DFT results

1. HfZrRuN3 [P-3m1], on the lattice of HfZrNbN3: PBEsol D(E) averaged from about 0.4 eV below to about 0.4 eV above E_F 0.303 states/eV per atom
2. Fe7CoPdNi5 [P4mm], -1% biaxial strain in the (001) plane: vdW-DF-C09 D(E) averaged from about 0.4 eV below to about 0.4 eV above E_F 0.940 states/eV per atom, spin polarization near the Fermi level -20.80 %, maximum local spin moment 2.600 Bohr magnetons
3. YFe3 [R-3m], +0.75% uniaxial strain along [0001]: PBEsol D(E) averaged from about 0.4 eV below to about 0.4 eV above E_F 1.039 states/eV per atom, spin polarization near the Fermi level -11.34 %, maximum local spin moment 1.967 Bohr magnetons, elastic strain energy 0.568 meV/atom, longitudinal stress in uniaxial tension (+) or compression (−) 1.442 GPa; vs expt.: unstrained YFe3 (R-3m): ordered moment 1.77 μB (polycrystal, for Fe, 2 K, mean over Fe sites)
4. WMo2N3 [P-3m1], -1% uniaxial strain along [0001]: PBEsol D(E) averaged from about 0.4 eV below to about 0.4 eV above E_F 0.453 states/eV per atom, elastic strain energy 2.023 meV/atom, longitudinal stress in uniaxial tension (+) or compression (−) -7.050 GPa
5. HfWTi2O8 [Pm], +0.5% biaxial strain in the (001) plane: LAK (remark: doubtful) D(E) averaged from about 0.4 eV below to about 0.4 eV above E_F 0.403 states/eV per atom
6. WMoAl10 [P312], +2.25% shear strain between [11-20] and [1-100]: PBE+rVV10L D(E) averaged from about 0.4 eV below to about 0.4 eV above E_F 0.184 states/eV per atom
7. Pt2GeSi [Pm], at 4 GPa: PBEsol D(E) averaged from about 0.4 eV below to about 0.4 eV above E_F 0.251 states/eV per atom
8. CoNiGeSi [Pm], +2% biaxial strain in the (001) plane: LAK D(E) averaged from about 0.4 eV below to about 0.4 eV above E_F 0.321 states/eV per atom
9. CdSn3Cu2O6 [P4mm], -1.5% biaxial strain in the (001) plane: PBE+D3 D(E) averaged from about 0.4 eV below to about 0.4 eV above E_F 0.228 states/eV per atom
10. Nb3TaC3Si [P3m1], on the lattice of Nb3VC3Si: PBEsol D(E) averaged from about 0.4 eV below to about 0.4 eV above E_F 0.422 states/eV per atom
11. MoReS3Se [P-6m2]: WC D(E) averaged from about 0.4 eV below to about 0.4 eV above E_F 0.382 states/eV per atom
12. ScCo4Al8 [I4/mmm], +1.6% biaxial strain in the (110) plane: LDA D(E) averaged from about 0.4 eV below to about 0.4 eV above E_F 0.657 states/eV per atom
13. ZrHf7Si8 [Pmmm], on the lattice of ZrTi7Si8: PBEsol D(E) averaged from about 0.4 eV below to about 0.4 eV above E_F 0.377 states/eV per atom
14. HfPb5C3Ge3 [P3m1], at 4 GPa: r2SCAN+rVV10 D(E) averaged from about 0.4 eV below to about 0.4 eV above E_F 0.408 states/eV per atom
15. MnFe2CoNi8 [Pmm2], +1.2% uniaxial strain along [010]: PBE D(E) averaged from about 0.4 eV below to about 0.4 eV above E_F 0.843 states/eV per atom, spin polarization near the Fermi level -37.76 %, maximum local spin moment 3.292 Bohr magnetons, elastic strain energy 0.850 meV/atom, longitudinal stress in uniaxial tension (+) or compression (−) 2.127 GPa
16. W2Ta2S3Se5 [P3m1]: PBE+D3(BJ) D(E) averaged from about 0.4 eV below to about 0.4 eV above E_F 0.347 states/eV per atom
17. GeSi11C2 [R3m], +1.2% biaxial strain in the (0001) plane: TPSS D(E) averaged from about 0.4 eV below to about 0.4 eV above E_F 0.093 states/eV per atom
18. TiNbO4 [Pmn2_1], -1.2% biaxial strain in the (100) plane: PBE D(E) averaged from about 0.4 eV below to about 0.4 eV above E_F 0.446 states/eV per atom
19. LaPbAlNbO6 [I-4m2]: r2SCAN+rVV10 (remark: doubtful) D(E) averaged from about 0.4 eV below to about 0.4 eV above E_F 0.386 states/eV per atom
20. Ga4C [R-3m], +1% biaxial strain in the (0001) plane, other dimensions held: r²SCAN D(E) averaged from about 0.4 eV below to about 0.4 eV above E_F 0.221 states/eV per atom, elastic strain energy 1.748 meV/atom, average in-plane normal stress (+ tensile, − compressive) 1.417 GPa
21. Co6TiSiGe5 [P6mm], +1.5% uniaxial strain along [0001], other dimensions held: LDA D(E) averaged from about 0.4 eV below to about 0.4 eV above E_F 0.826 states/eV per atom, maximum local spin moment 0.000 Bohr magnetons
22. MoReS2Se2 [Pm]: LDA D(E) averaged from about 0.4 eV below to about 0.4 eV above E_F 0.191 states/eV per atom
23. W3MoSe2Te6 [Pm]: r²SCAN D(E) averaged from about 0.4 eV below to about 0.4 eV above E_F 0.232 states/eV per atom
24. Sn3Si4C5Ge2 [Cm]: PW91 D(E) averaged from about 0.4 eV below to about 0.4 eV above E_F 0.180 states/eV per atom
25. Pd5CuSn6 [P-3m1], on the lattice of Au5CuSn6: PBE D(E) averaged from about 0.4 eV below to about 0.4 eV above E_F 0.537 states/eV per atom
26. MgCo6Ge3Si3 [P-6m2], at 6 GPa: PBEsol D(E) averaged from about 0.4 eV below to about 0.4 eV above E_F 0.523 states/eV per atom
27. W2GeSiO8 [Cmmm]: PBE D(E) averaged from about 0.4 eV below to about 0.4 eV above E_F 0.121 states/eV per atom
28. Pt4S2Se3Te3 [P3m1]: LDA D(E) averaged from about 0.4 eV below to about 0.4 eV above E_F 0.335 states/eV per atom
29. W2V2S5Te3 [Cm], +2.4% biaxial strain in the (100) plane: r2SCAN+rVV10 D(E) averaged from about 0.4 eV below to about 0.4 eV above E_F 0.397 states/eV per atom, elastic strain energy 14.25 meV/atom, average in-plane normal stress (+ tensile, − compressive) 4.622 GPa
30. Al3B5As8 [Cm], +2% biaxial strain in the (010) plane: PBEsol+SOC D(E) averaged from about 0.4 eV below to about 0.4 eV above E_F 0.130 states/eV per atom
31. Nb2W2S7Se [Pm], -2.4% uniaxial strain along [100]: GFN1-xTB (tight binding) (remark: doubtful: this method may have relaxed the cell to another structure than the given one) D(E) averaged from about 0.4 eV below to about 0.4 eV above E_F 0.524 states/eV per atom, elastic strain energy 4.009 meV/atom, longitudinal stress in uniaxial tension (+) or compression (−) -3.494 GPa
32. TaZr5C4Si2 [P-3m1], on the lattice of TaTi5C4Si2: PBE+SOC D(E) averaged from about 0.4 eV below to about 0.4 eV above E_F 0.256 states/eV per atom